Calculated properties

AuTe₂I (P2₁/c, #14) by r²SCAN+rVV10 -> ΔHf -0.05 eV/atom
Ni6CdSb (P4/mmm) by r2SCAN -> ΔHf 0.01 eV/atom
LaSeI (R-3m, #166) by HSE06+D3 -> ΔHf -2.03 eV/atom
K₂SnTe₂ (Pnma, #62) by r²SCAN+rVV10 -> ΔHf -0.83 eV/atom
K5Na(IO3)6 (P1) by r2SCAN -> ΔHf -1.01 eV/atom
cubic vacancy-ordered double perovskite rubidium hexaiodotellurate by r²SCAN+rVV10 -> ΔHf -0.88 eV/atom
Rb₂Cu₉S₆ (Pm, #6), spin polarization neglected by r2SCAN -> ΔHf -0.48 eV/atom
LiLa₂FeO₆ (C2/m, #12) by r²SCAN+U -> ΔHf -2.76 eV/atom
low quartz (silica) by r²SCAN+rVV10 -> ΔHf -3.06 eV/atom; vs expt.: formation enthalpy = -910.6 kJ/mol, or -3.146 eV/atom (298.15 K, CODATA key value)
ZnIr₂Se₄ (Fd-3m, #227) by r2SCAN -> ΔHf -0.49 eV/atom
cubic perovskite CsCaCl3 (Pm-3m) by r2SCAN -> ΔHf -2.62 eV/atom
RbBiCl₄ (P2/c, #13) by r²SCAN+rVV10 -> ΔHf -1.61 eV/atom
SrYPd2 (P4/mmm) by r2SCAN -> ΔHf -0.73 eV/atom
Cs₂SnO₂ (P-1, #2) by r²SCAN+rVV10 -> ΔHf -1.57 eV/atom
HgS2O7 (P21/c) by HSE06+D3 -> ΔHf -1.12 eV/atom
Ni₃BeAlSi (Cmcm, #63) by r2SCAN -> ΔHf -0.54 eV/atom
ZrTi2Si (I-4) by r2SCAN -> ΔHf -0.50 eV/atom
Heusler YPd2Pb (Fm-3m) by r²SCAN+rVV10 -> ΔHf -0.75 eV/atom
CsLaPt₄ (R-3m, #166) by r²SCAN+rVV10 -> ΔHf -0.67 eV/atom
La₂ThSi₄ (P6/mmm, #191) by r²SCAN+rVV10 -> ΔHf -0.57 eV/atom
Mo₂O₅Cl₂ (C2/m, #12) by r²SCAN+D4 -> ΔHf -1.84 eV/atom
CaBeO₂ (P3₁21, #152) by r²SCAN+rVV10 -> ΔHf -3.12 eV/atom
Li₂Nb₈Rh₇Pt₂ (R-3m, #166) by r²SCAN+rVV10 -> ΔHf -0.32 eV/atom
Cu₂Ta₃PS₄ (Pm, #6) by LDA -> ΔHf -0.89 eV/atom
Bi2Hf4N3 (P-3m1) by r2SCAN -> ΔHf -1.27 eV/atom
NaHf₄Os₃Au₂ (P4/mmm, #123) by r2SCAN -> ΔHf -0.61 eV/atom
BeInF₃ (Pbcm, #57) by r²SCAN+rVV10 -> ΔHf -2.81 eV/atom
KBaNiF₇ (P2₁, #4) by r²SCAN+U -> ΔHf -2.68 eV/atom
YAgSi (Pnma, #62) by PBEsol -> ΔHf -0.67 eV/atom
LaRh₂As₂ (P4/nmm, #129) by PBE -> ΔHf -0.96 eV/atom
Tl₂BiCu₃Se₄ (P-1, #2) by r²SCAN+rVV10 -> ΔHf -0.32 eV/atom
Pd₅SbP (P4/mmm, #123) by BEEF-vdW -> ΔHf -0.42 eV/atom